At the r²SCAN level, Ag2CuPS4 (space group I-4) shows a mean atomic volume of 19.9 Å³/atom.

According to HSE06, AgAl4 (space group R-3m) (uniaxial strain ε = +2% along [11-20]) has a lowest zone-center optical phonon frequency (negative if imaginary) of 73.10 1/cm.

At the RPA@r2SCAN level, YC2 (space group P6/mmm) (remark: doubtful: it includes the strain energy of another functional's geometry) shows a ΔE_f of 0.73 eV atom⁻¹. Experiment gives YC2 (I4/mmm) a formation enthalpy of -91 kJ/mol, or -0.3144 eV/atom (Knudsen effusion mass spectrometry at 2270-2550 K).

At the r2SCAN0 level, InGa2Al2As5 (space group Cm) shows a theoretical band-gap energy of 2.44 eV.

At the HSE06 level, lanthanum nitride (space group P63/mmc) (lattice fixed to that of YN) shows a theoretical band-gap energy of 0.00 eV.

According to AM05, A15 Mo3Ir has a mean atomic volume of 15.0 Å³/atom.

According to HSE06, Ag2InGaBr4I4 (space group P1) (remark: doubtful: it includes the strain energy of another functional's geometry) has a ΔH_mix relative to AgGaBr2I2 (P1) and AgInBr2I2 (P1) of 0.482 meV/atom.

At the AM05 level, Ta5NbC3 (space group Cm) shows an electronic DOS in a window of about ±0.4 eV centered on the Fermi energy of 0.402 states/eV per atom.